| Compound | Space group | Case | Functional | Atomic volume [Å3/atom] | experimental value |
|---|---|---|---|---|---|
| CaLaSn6 | P4/mmm | - | PET-OMAD-S (machine-learned potential) | 26 | - |
| niobium metal | - | - | RPBE | 19 | volume = 18.07 Å³/atom (diffraction) |
| Cu3Au-type Au3Li | - | - | LDA | 15 | volume = 15.68 Å³/atom (diffraction) |
| trigonal HfSi5C3Ge3 | No. 156 | - | PBEsol | 15 | - |
| trigonal ReWS3Se | No. 156 | - | vdW-DF | 20 | - |
| half-Heusler SnAuMg | No. 216 | - | PET-OMAD-S (machine-learned potential) | 22 | volume = 21.95 Å³/atom (diffraction) |
| YInGa2O6 | R3 | - | PBEsol | 11 | - |
| tetragonal Sn2CGe | No. 115 | P = 3 GPa | r²SCAN | 21 | - |